Calculated properties

* In4 Ir1 Rh3 in Im-3m: TM calculated energy band gap 0.00 eV
* diamond cubic tin, sheared by +2.25% between the [110] and [001] axes: MS1 calculated energy band gap 0.00 eV [observed: unstrained Sn (Fd-3m): band gap = 0 eV (at an unstated temperature)]